Computed values

- Ag1 Au4 Sn3 (Pmm2, orthorhombic), +1% uniaxial strain along [001]: DFT-r2SCAN volume 22 A^3/atom
- O1 Ti6 (P-31m, trigonal), +1% uniaxial strain along [11-20]: CHGNet 0.3.0 (machine-learned potential) volume 16 A^3/atom; vs measured: unstrained O1 Ti6 (P-31m): volume 15.43 Å³/atom (diffraction)
- Ca3 Ge1 O1 (Imma, orthorhombic): PET-MAD-S 1.6 (machine-learned potential) volume 21 A^3/atom; vs measured: Ca3 Ge1 O1 (Pm-3m): volume 21.14 Å³/atom (diffraction)
- Al2 As3 Ga2 Sb1 (Pmm2, orthorhombic): GFN1-xTB (tight binding) volume 24 A^3/atom
- Bi4 La4 Pd3 Pt1 (P-43m, cubic): DFT-HSE06 volume 27 A^3/atom
- ordered Sn0.5Si2.5C (Amm2, orthorhombic): DFT-r2SCAN volume 16 A^3/atom
- monoclinic wolframite scandium orthoniobate: AM05 volume 12 A^3/atom
- Mo5 Nb2 Ta1 (I4/mmm, tetragonal): HSE12+SOC volume 16 A^3/atom
- Be1 Li2 Sb2 Zn1 (P-4m2, tetragonal): PET-OMat-S (machine-learned potential) volume 20 A^3/atom
- As2 Ba1 O11 Sb2 (R-3m, rhombohedral): DFT-PBEsol volume 16 A^3/atom
- La1 Mg1 P2 Pt2 (P-3m1, trigonal): HSEsol volume 18 A^3/atom
- Al1 Ga1 Pb1 S4 (P4/nbm, tetragonal): vdW-DF3-opt1 volume 23 A^3/atom
- Ga2 S1 Te2 (Cc, monoclinic): DFT-r2SCAN volume 29 A^3/atom
- Al3 As2 In4 Sb5 (R3m, rhombohedral), +3% uniaxial strain along [0001]: BEEF-vdW volume 33 A^3/atom
- Ag2 Pd5 Pt1 (Immm, orthorhombic): EAM (force field) volume 15 A^3/atom
- trigonal BaSi2 (P-3m1), +1.5% biaxial strain in the (10-10) plane: DFT-PBEsol volume 25 A^3/atom; vs measured: unstrained BaSi2 (P-3m1): volume 25.20 Å³/atom (diffraction)
- Mg2SnGeO6 (C2/m): WC volume 10 A^3/atom
- Zr2NiSi2 (P4/mbm): mBEEF volume 16 A^3/atom
- Cu2 Mg1 Se2 Si1 Te2 (Fmm2, orthorhombic): MACE-MPA-0 (machine-learned potential) volume 25 A^3/atom
- In1 Ni3 Sn2 (P6/mmm, hexagonal), -1.5% biaxial strain in the (0001) plane: DFT-HSE06 volume 17 A^3/atom
- indium orthoniobate (InNbO4) (Pnc2, orthorhombic), -2.4% biaxial strain in the (001) plane: r²SCAN+D3(BJ) volume 12 A^3/atom; vs measured: unstrained InNbO4 (P2/c): volume 11.96 Å³/atom (diffraction)
- ordered Hf0.5Ti0.5Zn (P4/mmm, tetragonal): SevenNet-l3i5 (machine-learned potential) (remark: doubtful: it relaxed to a cell whose proportions differ from the given one's by over 8%) volume 17 A^3/atom
- K3TaSeTe3 (R3m), +2.4% uniaxial strain along [1-100]: DFT-HSE06 volume 39 A^3/atom
- AgGa2Al5 (Fmmm): DFT-PBEsol volume 16 A^3/atom
- Au1 Ba1 Sr1 Zn1 (R3m, rhombohedral): SevenNet-l3i5 (machine-learned potential) volume 39 A^3/atom
- silver gallium diselenide (AgGaSe2) (P-4m2, tetragonal), +1.6% uniaxial strain along [110]: LAK volume 26 A^3/atom; vs measured: unstrained AgGaSe2 (I-42d): volume 24.26 Å³/atom (diffraction)
- S1 Se2 Te1 Zn4 (R3m, rhombohedral): PBEsol+D3(BJ) volume 23 A^3/atom
- wurtzite cadmium(II) selenide, -0.75% uniaxial strain along [11-20]: DFT (LDA) volume 27 A^3/atom; vs measured: unstrained CdSe (P63mc): volume 28.05 Å³/atom (diffraction)
- V2CP MAX phase (P63/mmc, hexagonal): DFT-r2SCAN volume 11 A^3/atom
- Li2 Na1 O4 V1 (I-42m, tetragonal): PET-MAD-S 1.6 (machine-learned potential) volume 11 A^3/atom
- Lu1 Se4 Ta1 (P2/c, monoclinic): PET-OMat-S (machine-learned potential) volume 25 A^3/atom
- Ga1 Ti5 (Cmmm, orthorhombic), +2% uniaxial strain along [001]: HISS volume 17 A^3/atom